| formula | symmetry | system | theory | remark | result | experiment |
|---|---|---|---|---|---|---|
| In4CuCo2Ti4 | P2/m | - | BEEF-vdW | - | theoretical band gap 0.00 eV | - |
| Mg2IrZnO6 | R3 | +4.5% shear strain between [11-20] and [0001] | DFT-r2SCAN | - | density of states within about 0.2 eV of the Fermi level 0.711 states/eV per atom; energy relative to the unstrained cell 3.374 meV/atom; shear stress 2.312 GPa | - |
| ZnAg3Y4 | P4/mmm | under biaxial strain of -1% in the (001) plane | DFT-r2SCAN | - | strain normal to the (001) plane 1.203 % | - |
| NbW2Mo3Co7 | R3m | - | v2-sregTM | - | density of states within about 0.4 eV of the Fermi level 1.197 states/eV per atom; spin polarisation near the Fermi level -10.48 %; largest spin moment on one atom 1.361 μB | - |
| MoLi2Na2O4 | C2/m | - | DFT-r2SCAN | - | mean distance from the Mo site to its 6 nearest neighbours 2.066 Å | - |
| WSiSe | P4/nmm | - | DFT (LDA) | doubtful: it includes the strain energy of another functional's geometry | formation energy -0.17 eV per atom | - |
| Fe5CoPd2Ni2 | P4/mmm | +2% biaxial strain in the (001) plane | DFT-PBEsol | - | strain normal to the (001) plane -2.635 % | - |
| UGe2 | Cmmm | - | HSEsol | - | density of states within about 0.2 eV of the Fermi level 0.456 states/eV per atom; spin polarisation near the Fermi level 5.18 %; largest spin moment on one atom 1.780 μB | ordered moment 1.4 μB (orthorhombic, for U, quoted from earlier experiment) |
| CoHgS2 | R-3m | - | DFT-PBEsol | - | elastic constant C13 40.34 GPa; elastic constant C33 121.3 GPa; elastic constant C44 10.27 GPa; Poisson's ratio (Hill average) 0.358; longitudinal speed of sound in a polycrystal 3.694 km/s; transverse speed of sound in a polycrystal 1.736 km/s | - |
| TlAgSiSe4 | I-4 | - | r2SCAN-L | doubtful | hole mass (harmonic mean over directions) 0.393 m_e | - |
| CuPd5 | P-62m | - | HSEsol | - | theoretical band gap 0.00 eV | - |
| rock-salt CaO | Fm-3m | uniaxially strained by +2.4% along [110], zero transverse strain | DFT-HSE06 | - | theoretical smallest direct gap 5.666 eV; energy relative to the unstrained cell 5.272 meV/atom; uniaxial stress, positive in tension 4.982 GPa | unstrained CaO (NaCl structure, Fm-3m): smallest direct gap 6.88 eV (2 K, at X) |
| HfNb6C2N5 | Imm2 | - | SevenNet-0 (machine-learned potential) | - | formation energy -0.95 eV per atom | - |
| SnTe | P63/mmc | keeping the PbTe lattice | HSE12s | - | theoretical band gap 0.00 eV | unstrained SnTe (phase not stated): band gap 0.3 eV (4 K, approximate) |
| PtF3 | P321 | - | DFT-PBEsol | - | density of states within about 0.4 eV of the Fermi level 0.427 states/eV per atom | - |
| CuCoRhW | F-43m | - | MACE-MPA-0 (machine-learned potential) | - | lowest optical phonon at the zone centre (negative if imaginary) 135.9 cm⁻¹ | - |
| AgCoY2O6 | R-3 | - | PET-OMat-S (machine-learned potential) | - | volume 12.1 Å³ per atom | - |
| CTe2 | Pbcn | -0.8% biaxial strain in the (001) plane | HSE06+D3 | - | volume 38.3 Å³ per atom | - |
| NpNa5O6 | C2/m | under biaxial strain of +1.5% in the (100) plane | DFT-PBEsol | - | hole mass (harmonic mean over directions) 3.225 m_e; energy relative to the unstrained cell 2.104 meV/atom; mean in-plane stress, positive in tension 1.706 GPa | - |
| VAgLiF6 | P312 | - | OFR2 | - | largest spin moment on one atom 1.075 μB | - |
| CrCdTlCl6 | P312 | - | rSCAN | - | largest spin moment on one atom 2.753 μB | - |
| MgCuAgZn6 | Cm | - | DFT-r2SCAN | - | volume 14.6 Å³ per atom | - |
| PdNiLa4N4 | Cmmm | under biaxial strain of +1.2% in the (001) plane | DFT-HSE06 | doubtful: the average over energy may be far from the value at the Fermi level itself, and can even change the other way | density of states within about 0.2 eV of the Fermi level 0.036 states/eV per atom | - |
| BiScO4 | Cmmm | - | DFT (LDA) | - | volume 12.5 Å³ per atom | - |
| Pd4Ni3Fe2 | C2/m | - | DFT-HSE06 | - | theoretical band gap 0.00 eV | - |
| TlNi5P | P4/mmm | - | HSE12s+SOC | - | volume 12.2 Å³ per atom | - |
| In2AuNi5 | I4/mmm | keeping the CoNi5In2 lattice | DFT-PBEsol | - | magnetic moment 0.04 μB per atom | - |
| Cr3NbC4 | Pm-3m | - | PET-OMat-S (machine-learned potential) | without LO-TO splitting | highest zone-center phonon 687 cm⁻¹ | - |
| HgPbS2 | C2/m | - | DFT-r2SCAN | - | density 8.230 g/cm³; mean distance to the nearest neighbour 2.796 Å; lattice constant a 13.44 Å; lattice constant b 4.046 Å; lattice constant c 7.072 Å; β of the conventional cell 97.83 ° | - |
| XeF4 | I4/m | [001], [110] shear strain component = +4.5% | mBJ | - | theoretical smallest direct gap 5.395 eV | - |
| orthorhombic HgO | - | ε_[010] = -0.8%, uniaxial | DD-r2SCANH | - | theoretical band gap 2.40 eV | unstrained HgO (Pnma): band gap 1.9 eV (powder) |
| Au2CdGeTe4 | Amm2 | - | DFT-r2SCAN | - | formation energy -0.11 eV per atom | - |